Simulation summary

At the r2SCAN+rVV10 level, CrRb2F5 (Pnma) shows a volume of 15.7 Å³ per atom. Experiment gives CrRb2F5 (Pnma) a volume of 16.11 Å³/atom (diffraction).

According to HSE06 hybrid DFT, CuV4O11 (Cm) (remark: the magnetic order is undecided) has a net spin moment of 0.06 Bohr magnetons per atom.

At the r2SCAN meta-GGA level, Pt12Si5 (I4/m) shows a volume of 14.8 Å³ per atom.

At the r2SCAN+U+rVV10 level, the (1 1 0) surface of Ag2Ba2O5 (Pna2_1) (remark: perhaps lowered by a distortion) shows a surface energy σ of 0.71 J m-2.

According to r2SCAN+U, the (10-10) surface of Mg2Mn3O8 (P63mc) has a VBM depth below vacuum of 6.68 eV.

At the r2SCAN meta-GGA level, MgTi (Cmme) shows a net spin moment of 0.00 Bohr magnetons per atom.

According to AFQMC on the volume (with the RPA's size correction), ilmenite-type MgSnO3 (R-3) has a B0 (AFQMC) of 154 GPa, a volume from auxiliary-field quantum Monte Carlo of 11.25 Å³ per atom and a volume correction ΔV/V from AFQMC of -0.4 %.

At the r2SCAN meta-GGA level, the (1 0 0) surface of fcc Pb shows a workfunction of 3.91 eV. Experimentally, it has a work function of 4.01 eV ((100) face).

At the r2SCAN meta-GGA level, alpha-V2Cu2O7 shows a site magnetic moment (max.) of 0.65 μ_B, a μ_0M_s of 0.00 T and an energy advantage of parallel spin alignment over the best alternative arrangement of -10 meV per magnetic atom. As measured, it has an ordered moment of 0.84 μB (for Cu, 5 K, neutron powder diffraction).

According to r2SCAN meta-GGA, RuScCa2O6 (P2_1/c) has a density of 4.52 g/cc, a formation energy with respect to competing phases of -34 meV atom⁻¹ and a cohesive energy Ec of 5.92 eV atom⁻¹.

At the r2SCAN meta-GGA level, Ta3TiC4 (Pm-3m) shows an enthalpy of formation of -0.81 eV atom⁻¹.

At the PBEsol+DMFT at 600 K with a fixed double counting, paramagnetic level, FeMnB2 (P2_1/m) (double counting: fixed, bands: pbesol, kelvin: 600) shows a DMFT spectral gap in the paramagnetic state of 0.0 eV, a correlation-induced mass enhancement calculated with DMFT of 2.80, a Sommerfeld parameter γ per f.u. in dynamical mean-field theory (DMFT) of 40.3 mJ/(mol K²), a long-time μ_loc (DMFT) of 1.32 μ_B and a maximum instantaneous local moment along a single axis (DMFT) of 2.27 μ_B.

According to r2SCAN meta-GGA, Pd2Li3H4 (C2/m) has a K0 of 47 GPa.

At the r2SCAN meta-GGA level, the (0 0 1) surface of PtCoTi (P4/nmm) shows a surface energy σ of 1.80 J m-2.

At the r2SCAN0 level, chalcopyrite BeSiAs2 (I-42d) shows a calculated smallest direct band-gap energy Eg,dir of 2.44 eV, a density of 4.15 g/cc and a formation energy with respect to competing phases of -131 meV atom⁻¹.

At the the relaxation of a second structure type (r2SCAN) level, chalcopyrite ZnSiP2 (I-42d) shows a DFT bandgap difference (α-NaFeO2 type minus original structure) of -1.55 eV and a V(α-NaFeO2 type)/V(original phase) − 1 of -17.8 %.

According to r2SCANh, Zn2Mo3N (P4_132) has a density of 9.32 g/cc and a formation energy with respect to competing phases of 43 meV atom⁻¹.

At the G0W0 with spin-orbit coupling level, Ga4Al2O9 (P-1) shows a calculated band gap of 5.77 eV.

At the r2SCAN meta-GGA level, ε-FeSi (P213) (remark: the magnetic order is undecided) shows a net spin moment of 0.00 Bohr magnetons per atom. In experiments on FeSi (phase not stated), the saturation moment per atom is 0.1 μB (5 K, disordered alloy, per Fe atom, magnetisation measurements).

At the AMSET (on r2SCAN+U's bands) level, Cd2OS (I-42d) shows an electron mobility μn in the solar cell of 521.1 cm2/V·s and a hole mobility (μh) of the cell's absorber of 15.9 cm2/V·s.

At the r2SCAN+rVV10 level, CdI2-type ZrTe2 shows a density of 6.20 g/cc, a cohesive energy Ec of 4.72 eV atom⁻¹ and a density of states at the Fermi energy of 0.199 per eV per atom. Experiment gives ZrTe2 (P-3m1) a density of 6.38 g/cm³ and a cohesive energy of 4.58 eV per atom (heats of formation).

At the QSGW with the vertex level, Sb2TeSe2 (R3m) shows a fundamental gap from vertex-corrected quasiparticle self-consistent GW of 0.64 eV and a vertex-corrected QSGW direct band gap of 0.64 eV.

At the r2SCAN meta-GGA level, hexagonal LiI shows a net spin moment of 0.00 Bohr magnetons per atom.

At the HSE06 hybrid DFT level, CdZn3Se4 (P-43m) shows a calculated smallest direct band-gap energy Eg,dir of 2.04 eV, a calculated band gap including spin-orbit coupling of 1.90 eV, a density of 5.28 g/cc and a formation energy with respect to competing phases of 13 meV atom⁻¹. Experimentally, CdZn3Se4 (alloy, F-43m) has a band gap of 2.46 eV (film, 15 K, photoluminescence).